DFT results

manganese zirconium oxide MnZrO3 (space group R-3), -1.6% [1-100] uniaxial strain
functional: GGA-PBEsol
V/N: 11.9 Å³ per atom

intermetallic Ni3Cu3Sn2 (space group Pm)
functional: PET-OMat-S (machine-learned potential)
incompressibility: 139 GPa

LaAlS3 (space group I-4m2)
functional: GGA-PBEsol
density ρ: 3.428 g/cm³
nearest-neighbor distance averaged over all atoms: 2.508 Å
cell length a: 3.962 Å
c lattice constant: 16.18 Å
mean distance between the S site and its first-shell neighbors: 2.557 Å

zinc tin phosphide ZnSnP2 (space group P-4m2)
functional: DFT-LDA
calculated E_gap: 0.49 eV
measured: ZnSnP2 (I-42d): band gap = 1.62 eV

Ag3Au3Sn2 (space group R3m)
functional: PET-OMat-S (machine-learned potential)
V/N: 19.8 Å³ per atom

HfS2Se2Sn (space group C2)
functional: GGA-PBEsol
incompressibility: 12 GPa

beta-tridymite SiO2 (space group P63/mmc), -2.4% uniaxial strain along [11-20]
functional: PET-OMAD-S (machine-learned potential)
V/N: 17.0 Å³ per atom
measured: unstrained SiO2 (P63/mmc): volume = 15.23 Å³/atom (diffraction)

cubic F6MnRb2, (111) biaxial strain, ε = +0.8%
functional: AM05
net spin moment: 0.33 Bohr magnetons per atom

intermetallic Li3Pt (space group Fm-3m)
functional: GGA-PBEsol
remark: without LO-TO splitting
ω_max(Γ): 415 cm-1

Sb2SSeI2 (space group P21/m), -0.8% uniaxial strain along [001]
functional: PBE+D3(BJ)
calculated Eg (direct): 1.373 eV

ordered NbTe1.5Se0.5, sheet, fixed Hf2Te3Se cell
functional: r2SCAN meta-GGA
remark: doubtful
electron work function: 5.02 eV

intermetallic Ni2AuSn (space group P42/mmc)
functional: MACE-MPA-0 (machine-learned potential)
V/N: 14.9 Å³ per atom

ordered Zr0.5Hf0.5O2 (space group Pnc2)
functional: GGA-PBEsol
static dielectric constant: 24.7
measured: Zr0.5Hf0.5O2 (orthorhombic Pca2_1 (ferroelectric), Pca21): static permittivity = 32 (film, 10 nm, 300 K, capacitance-electric field measurement)

BGaN2 (space group R3m)
functional: DFT-LDA
stiffness matrix element C13: 119.3 GPa
stiffness matrix element C33: 684.2 GPa
stiffness matrix element C44: 138.3 GPa
νH: 0.266
empirically estimated Vickers hardness: 21.41 GPa
longitudinal wave velocity of the polycrystalline aggregate: 9.121 km s⁻¹

wurtzite AlP
functional: GGA-PBE
Hill-averaged shear modulus GH: 45.68 GPa
modulus of elasticity (Hill average): 115.7 GPa
stiffness matrix element C11: 149.7 GPa
stiffness matrix element C12: 55.80 GPa
stiffness matrix element C13: 40.47 GPa

Ti3ZrNb2N6 (space group P3m1), at 8 GPa
functional: GGA-PBE
V/N: 10.2 Å³ per atom

potassium zinc phosphide K4ZnP2 (space group R-3m), (0001) biaxial strain, ε = +1%
functional: r2SCAN meta-GGA
V/N: 34.7 Å³ per atom
measured: unstrained K4ZnP2 (R-3m): volume = 34.53 Å³/atom (diffraction)

AsClTi (space group P3m1)
functional: PBE+D3(BJ)
remark: doubtful
electron effective mass m*: 4.34 m₀

intermetallic NiFe (space group R-3m)
functional: DFT-LDA
average DOS within approximately ±0.2 eV of the Fermi level: 1.036 states/eV per atom
Fermi-surface average of vF: 3.171 10⁵ m/s
near-EF spin polarization: -40.52 %
maximum local spin moment: 2.363 μB
measured: Fe0.5Ni0.5 (alloy, Fm-3m): ordered moment = 2.54 μB (single crystal, for Fe, 300 K, disordered, neutron scattering)

Ta2NbC3 (space group C2/m)
functional: GGA-PBEsol
avg. NN distance at the Nb site (6 neighbors): 2.234 Å

2H-Se2W
functional: HSE06@PBE
calculated Eg (direct): 1.982 eV
measured: smallest direct gap = 1.69 eV (as the energy of the A exciton, extrapolated to 0 K, by reflectance contrast spectroscopy, on a flake 20 nm thick)

greenockite (CdS), (0001) biaxial strain, ε = -0.75%
functional: HSE06 hybrid DFT
calculated Eg (direct): 2.137 eV
measured: unstrained CdS (P63mc): band gap = 2.42 eV

ordered Ge0.2Si0.8C (space group P3m1), (0001) biaxial strain, ε = -0.5%
functional: HSE06@PBE
calculated Eg (direct): 3.796 eV

tungsten ruthenium oxide WRuO4 (space group Cmmm), (010) biaxial strain, ε = +2%
functional: GGA-PBE
V/N: 11.4 Å³ per atom